Computed values

When spinel ZnGa2O4 [Fd-3m] is calculated with LDA, the volume is 10.0 Å³ per atom. When B2 RuGa is calculated with r²SCAN-L, the volume is 13.7 Å³ per atom. Experimentally, RuGa (Pm-3m) has a volume of 13.64 Å³/atom (diffraction). When hexagonal CrSi2 is calculated with r²SCANh, the volume is 11.4 Å³ per atom. When it is measured, the volume is 12.02 Å³/atom (diffraction). We ran r²SCAN0 on L12 PdAu3 [Pm-3m, No. 221] and found that its volume is 16.7 Å³ per atom. We ran vdW-DF3-opt2 on Ru2MnGe [Fm-3m, No. 225] and found that its volume is 13.2 Å³ per atom. When Ti4O7 [P-1] is calculated with SCAN, the volume is 10.5 Å³ per atom. Experimentally, Ti4O7 (P-1) has a volume of 10.60 Å³/atom (diffraction). We ran optB86b-vdW on TmAu2 [I4/mmm] and found that its volume is 19.9 Å³ per atom. Experiment gives it a volume of 19.69 Å³/atom (diffraction). When calcite-type FeBO3 [R-3c, No. 167] is calculated with r²SCAN0, the volume is 8.8 Å³ per atom. Experiment gives it a volume of 8.95 Å³/atom (diffraction). When cubic SrTiO3 [Pm-3m, No. 221] is calculated with vdW-DF2, the volume is 12.7 Å³ per atom. Experiment gives it a volume of 11.91 Å³/atom (diffraction). We ran rVV10 on beta-pyrochlore CsOs2O6 and found that its volume is 15.1 Å³ per atom. When La5Si3 [I4/mcm, No. 140] is calculated with SCAN, the volume is 28.1 Å³ per atom. In experiments on it, the volume is 28.05 Å³/atom (diffraction). When rhombohedral Sb is calculated with r²SCANh, the volume is 31.6 Å³ per atom. In the lab, it shows a volume of 30.21 Å³/atom (299 K, diffraction). When LaPd2As2 [I4/mmm, No. 139] is calculated with r²SCAN+D4, the volume is 19.4 Å³ per atom. We ran HSEsol on K2ReH9 [P-62m, No. 189] and found that its volume is 11.7 Å³ per atom. In experiments on it, the volume is 12.30 Å³/atom (diffraction). When löllingite-type RuAs2 is calculated with r²SCAN, the volume is 16.9 Å³ per atom. In experiments on it, the volume is 16.61 Å³/atom (diffraction). We ran PBE+D3 on SiI4 [Pa-3, No. 205] and found that its volume is 41.0 Å³ per atom. Experimentally, it has a volume of 42.98 Å³/atom (diffraction).